At the GGA-PBEsol level, C16 Zr2Fe shows a cell volume per atom of 18.0 Å³/atom. In experiments on Zr2Fe (I4/mcm), the volume is 19.01 Å³/atom (diffraction).

According to r²SCAN, MgYLa2 in Pmmm has a cell volume per atom of 33.3 Å³/atom.

At the PET-OMat-S (machine-learned potential) level, ZnWTi2 in Fm-3m shows a C44 of 47.42 GPa, a Poisson's ratio (Hill) of 0.373, an aggregate compressional wave velocity V_P of 4.641 km s⁻¹, a speed of sound (shear waves, polycrystal) of 2.090 km s⁻¹ and a Debye temperature (elastic) of 279.7 K.

At the HSE level, Ga2InScN4 in C2/m shows a theoretical minimum direct band gap of 3.197 eV.

At the r²SCAN level, quaternary Heusler SnNiCoMn shows a DOS within ~0.2 eV of E_F of 0.240 states/eV per atom, an average Fermi velocity of 7.354 10⁵ m/s, a spin polarization ratio near the Fermi energy of 28.80 % and a maximum local spin moment of 3.876 μ_B.

At the optB88-vdW level, YHS2 in Pmn2_1 shows an electron band mass of 1.38 m0.

According to GGA-PBEsol, ZnCdMgO3 in P3m1 has a theoretical VBM–CBM gap of 0.52 eV.

At the r²SCAN level, Tl2Al2SSe3 in P3m1 (biaxially strained by -3% in the (0001) plane, cell otherwise fixed) shows a softest optical mode frequency at q = 0 (negative if unstable) of 33.37 cm^-1.

At the HSE level, AlRu5 in P-62m shows a theoretical VBM–CBM gap of 0.00 eV.

According to HISS+SOC, AlInMgTe4 in I-4 has a theoretical minimum direct band gap of 2.446 eV, a hole eff. mass (directional harmonic avg.) of 0.376 m0, a Voigt–Reuss–Hill shear modulus of 15.02 GPa, a Hill-averaged Young's modulus of 38.05 GPa, a C11 of 39.44 GPa and a C12 of 16.10 GPa.

At the r2SCAN-L level, AlB2P2As in I-4m2 (under biaxial strain of -1% in the (001) plane) shows a cell volume per atom of 14.9 Å³/atom.

At the LDA level, ReSnS4 in R3m shows a formation enthalpy of -0.29 eV atom⁻¹.

According to HSE06+D3, TiClI3 in P6_3mc (at a pressure of 3 GPa) has a theoretical VBM–CBM gap of 2.39 eV.

According to PET-OMAD-S (machine-learned potential), SnMg2SiO6 in C2/m has a Debye temperature (elastic) of 524.7 K.

At the v2-sregTM level, RhMg2Sr in R3m shows a DOS within ~0.2 eV of E_F of 0.489 states/eV per atom and an average Fermi velocity of 5.066 10⁵ m/s.

At the B1WC level, FrK3Br4 in Cmmm shows a theoretical minimum direct band gap of 5.270 eV.

According to MACE-MPA-0 (machine-learned potential), Pd3Ag2AuO6 in P2/m has a speed of sound (shear waves, polycrystal) of 1.933 km s⁻¹ and a Debye temperature (elastic) of 269.7 K.

At the r²SCAN level, TiAg2Rb2Se4 in C222 shows an electron band mass of 0.94 m0.

According to LDA, PtS in P42/m (-1.5% biaxial strain in the (001) plane) has an E_strain of 6.216 meV/atom and a direction-averaged in-plane stress σ_ip (positive for tension) of -4.063 GPa.

At the r²SCAN level, Li2RbPSe2S2 in Fmm2 shows an electron band mass of 0.63 m0.

At the rSCAN level, half-Heusler PtHfGe in F-43m (ε_[001] = +3.6%, uniaxial) shows a cell volume per atom of 19.4 Å³/atom.

According to r2SCAN+rVV10, ZnCuRu2 in P4mm has a bulk modulus K of 215 GPa.

At the r2SCAN+D3(BJ)-ATM level, KHBr2 in C2/c shows an electron band mass of 0.40 m0.

At the r2SCAN+D3(BJ) level, LiI in P-3m1 shows a cell volume per atom of 31.9 Å³/atom. In experiments on LiI (Fm-3m), the volume is 27.00 Å³/atom (diffraction).